DFT results

Cd2STe [P3m1]; PBE+D3(BJ); V/N 29.8 Å3/atom
RuPtIr2Co2 [No. 6], 1/1 superlattice; SevenNet-l3i5 (machine-learned potential); V/N 13.7 Å3/atom
HfSSe [No. 156]; PBE+D3(BJ); V/N 22.9 Å3/atom
Mg3SSe2 [No. 119]; DFT-PBEsol; V/N 24.9 Å3/atom
Na4SiGeO6 [Cm], 2 + 2 superlattice; MACE-MPA-0 (machine-learned potential); V/N 13.9 Å3/atom
BaEuCoAgAs2 [Pmm2], 1 + 1 superlattice; DFT-PBEsol; V/N 23.3 Å3/atom
V2CAs MAX phase; DFT-PBEsol; V/N 11.6 Å3/atom
HfSn3Se4S4 [No. 166], 2/2 superlattice; DFT-r2SCAN; V/N 25.3 Å3/atom
hcp Li [P63/mmc]; PET-OMAD-S (machine-learned potential); V/N 20.3 Å3/atom; vs experimental value: volume 21.34 Å³/atom (78 K, diffraction)
CuAgIn5Sn [No. 99], 2/2 superlattice; DFT-PBEsol; V/N 21.9 Å3/atom
orthorhombic SiS2 [No. 72]; optB88-vdW; V/N 24.4 Å3/atom; vs experimental value: volume 24.96 Å³/atom (diffraction)
ZrMoN2 [No. 187]; PW91; V/N 12.9 Å3/atom
Sn2Ge2SeSTe2 [No. 99], 1/1 superlattice; PET-OMat-S (machine-learned potential); V/N 28.4 Å3/atom
HfScN2 [No. 129], 2/2 superlattice; PET-OMat-S (machine-learned potential); V/N 11.6 Å3/atom
Hg2SeS [No. 156]; MACE-MPA-0 (machine-learned potential); V/N 29.1 Å3/atom
HgZnSSe [No. 160]; PBE+D3(BJ); V/N 24.1 Å3/atom
LiAgTa2O6 [No. 155], 1/1 superlattice; MACE-MPA-0 (machine-learned potential); V/N 11.8 Å3/atom
FeCo2Ni [No. 123]; DFT (LDA); V/N 10.3 Å3/atom
SnSSe [C2/m]; PBE+D3(BJ); V/N 24.1 Å3/atom
MgCdSi2As4 [No. 82]; DFT-PBEsol; V/N 23.5 Å3/atom
InGaP2 [No. 115]; GFN1-xTB (tight binding); V/N 24.1 Å3/atom
InGaAl2N4 [No. 156], 3/3 superlattice; PET-OMAD-S+D3(BJ) (machine-learned potential); V/N 11.7 Å3/atom
BaSrO4 [No. 38], 1/1 superlattice; SevenNet-0 (machine-learned potential); V/N 20.1 Å3/atom
ZrSnSe4 [No. 10]; PBE+D3(BJ); V/N 25.2 Å3/atom
Ta3Sb [Pm-3n]; PET-OMat-S (machine-learned potential); V/N 18.7 Å3/atom; vs experimental value: volume 18.24 Å³/atom (diffraction)
Mg2Pt2TlHgSi2 [No. 156], 3/3 superlattice; PET-OMAD-S (machine-learned potential); V/N 19.5 Å3/atom
HgHfO3 [No. 167]; DFT-PBE; V/N 13.2 Å3/atom
rocksalt AgCl; r²SCAN+D3(BJ); V/N 20.8 Å3/atom; vs experimental value: volume 21.33 Å³/atom (diffraction)
FeMoCo3Pt3 [No. 115], 1/1 superlattice; DFT-PBE; V/N 13.4 Å3/atom
AlGaN2 [No. 29], 2/2 superlattice; DFT-PBE; V/N 11.2 Å3/atom
MgZnHgTe3 [No. 44]; DFT-r2SCAN; V/N 32.5 Å3/atom
RuPtNi2Si2Ge2 [No. 6], 1/1 superlattice; DFT-PBEsol; V/N 13.8 Å3/atom